{"formula": "Sc₅Ge₃", "sg": "P6₃/mcm", "case": "biaxial ε_∥ = +1.5%, (0001) plane", "xc": "hybrid DFT (HSE06)", "volume [Å³/atom]": 21}
{"formula": "H₄Pb₂CuO₄I₂", "sg": "P4mm", "xc": "LC-ωPBE", "magnetic moment [μB/atom]": 0.1}
{"formula": "Sc₃CoZn₂", "sg": "P4/mmm", "xc": "DFT-PBEsol", "lattice constant a [Å]": 3.192, "lattice constant c [Å]": 9.922, "density [g/cm³]": 5.332, "mean distance to the nearest neighbour [Å]": 2.770}
{"formula": "Nb", "sg": "Im-3m", "case": "+0.8% biaxial strain in the (110) plane", "xc": "optB88-vdW", "density of states within about 0.2 eV of the Fermi level [states/eV per atom]": 1.617, "mean Fermi velocity [10⁵ m/s]": 5.356, "energy relative to the unstrained cell [meV/atom]": 0.263, "mean in-plane stress, positive in tension [GPa]": 0.515}
{"formula": "C₁₀H₁₂N₂O₈S₂", "sg": "P1̄", "case": "biaxial ε_∥ = +2%, (001) plane", "xc": "rVV10", "computed band gap [eV]": 3.3}
{"formula": "PNi₂GaO₆", "sg": "R3", "xc": "hybrid DFT (HSE06)", "electron effective mass [m_e]": 0.40}
{"formula": "MgCdCo₂O₄", "sg": "Cmmm", "xc": "hybrid DFT (HSE06)", "magnetic moment [μB/atom]": 0.8}
{"formula": "Mg₃ZnGa₂P₂N₈", "sg": "P1", "xc": "DFT (r2SCAN)", "volume [Å³/atom]": 11}
{"formula": "AgNi", "sg": "P4/mmm", "xc": "DFT-PBEsol", "lowest optical phonon at the zone centre (negative if imaginary) [cm⁻¹]": 172.4, "refractive index at 589 nm": 2.383, "refractive index at 193 nm": 1.244, "extinction coefficient at 193 nm": 1.442}
{"formula": "CoCuO₄", "sg": "I4₁md", "case": "P = 8 GPa", "xc": "DFT-PBEsol", "lattice constant a [Å]": 5.985, "lattice constant c [Å]": 5.802, "density [g/cm³]": 5.958, "mean distance to the nearest neighbour [Å]": 1.817, "shortest distance from Cu to its first shell of neighbours [Å]": 1.841, "longest distance from Cu to its first shell of neighbours [Å]": 1.925}
{"formula": "ScTiTaO₆", "sg": "P3̄1c", "xc": "hybrid DFT (HSE06)", "density [g/cm³]": 5.991, "mean distance to the nearest neighbour [Å]": 1.979, "lattice constant a [Å]": 5.095, "lattice constant c [Å]": 9.117, "mean distance from the Sc site to its 6 nearest neighbours [Å]": 2.157}
{"formula": "CoFe₇B₄", "sg": "Amm2", "xc": "DFT-PBEsol", "formation energy [eV/atom]": -0.4}
{"formula": "β-PtAl", "xc": "rSCAN", "mean Fermi velocity [10⁵ m/s]": 10.88}
{"formula": "MgGa2O4", "sg": "Pnma", "xc": "DFT (r2SCAN)", "electron effective mass [m_e]": 0.28}
{"formula": "Ga₃Al₃P₄N₂", "sg": "P3m1", "case": "-3.6% biaxial strain in (112̄0), no Poisson relaxation", "xc": "DFT (r2SCAN)", "energy relative to the unstrained cell [meV/atom]": 40.58, "mean in-plane stress, positive in tension [GPa]": -11.52}
{"formula": "zavaritskite (BiOF)", "sg": "P4/nmm", "measured": "volume = 14.57 Å³/atom (diffraction)", "xc": "hybrid DFT (HSE06)", "volume [Å³/atom]": 15}
{"formula": "Zr₅Sb", "sg": "Cmmm", "xc": "DFT (r2SCAN)", "density of states within about 0.2 eV of the Fermi level [states/eV per atom]": 1.032}
{"formula": "Au₂ZnSnS₄", "sg": "I4̄2m", "case": "constrained to the Ag₂ZnSnS₄ lattice", "xc": "r²SCANh", "computed smallest direct gap [eV]": 0.246}
{"formula": "cubic double perovskite Sr₂AlNbO₆", "xc": "DFT (r2SCAN)", "volume [Å³/atom]": 12}
{"formula": "AlNbO₄", "sg": "Cmcm", "xc": "sX-LDA", "computed smallest direct gap [eV]": 5.133}
{"formula": "SbVO4", "sg": "Cmc21", "xc": "B3LYP", "computed band gap [eV]": 3.0}
{"formula": "Ti₃AuIn₂", "sg": "P4/mmm", "xc": "DFT-PBEsol", "remark": "without LO-TO splitting", "highest zone-center phonon [cm-1]": 242}
{"formula": "In₂Al₄As₅Sb", "sg": "P3m1", "case": "biaxial ε_∥ = +0.5%, (0001) plane", "xc": "hybrid DFT (HSE06)", "volume [Å³/atom]": 26}
{"formula": "Cd₅ZnSSe₅", "sg": "P3m1", "case": "biaxial ε_∥ = -1%, (0001) plane", "xc": "hybrid DFT (HSE06)", "computed smallest direct gap [eV]": 1.537, "hole mass (harmonic mean over directions) [m_e]": 0.340, "energy relative to the unstrained cell [meV/atom]": 1.750, "mean in-plane stress, positive in tension [GPa]": -0.876}